crystal  symmetry  system  method  remark  result  measured
EuGe2-type SrGe2  -  -  r2SCAN  -  calculated band-gap energy 0.0 eV  -
NaGe3P3  No. 26  -  HSE06  -  volume 23 Å^3/atom  volume 22.51 Å³/atom (93 K, diffraction)
Na2In2SiS6  Cc  -  PBEsol  -  ΔH_f -0.9 eV per atom  -
cubic LaH2  -  -  PBE0  -  lattice constant a 5.654 Å  a = 5.663 Å (cubic, 0 K)
BaGa2Ge2O8  No. 14  -  HSEsol  -  calculated band-gap energy 5.4 eV  -
GaP  -  -  r2SCAN+rVV10  without LO-TO splitting  highest-frequency Γ mode without LO–TO splitting 363 1/cm  highest zone-centre phonon 366 cm⁻¹ (300 K, infrared reflectivity)
NaCl-type SrO  -  -  PBE  without LO-TO splitting  highest-frequency Γ mode without LO–TO splitting 189 1/cm  highest zone-centre phonon 224.2 cm⁻¹ (TO mode)
Bi2Mo2O9  No. 14  -  revPBE  of the electrons alone, at long wavelengths  index of refraction 2.20; birefringence δ 0.0307  -
corundum-type Cr2O3  -  -  PBE+D3  the highest of several in any direction  ω_LO(q → 0) 661 1/cm  -
zircon-type LuPO4  -  -  RPBE  -  C33 342 GPa; C44 70.0 GPa; C66 22.6 GPa  C33 382 GPa (Brillouin scattering), C44 84.6 GPa (Brillouin scattering), C66 21.7 GPa (Brillouin scattering)
KInSe2  No. 15  geometry from r2SCAN plus rVV10 nonlocal correlation  G₀W₀@r2SCAN  -  calculated band-gap energy 3.1 eV  KInSe2 (C2/c): optical gap 2.71 eV (at an unstated temperature, from a Tauc plot of absorption, on a film)
double perovskite Cs2NaFeCl6  Fm-3m  -  PBE0  -  volume 28 Å^3/atom  volume 27.64 Å³/atom (300 K, diffraction)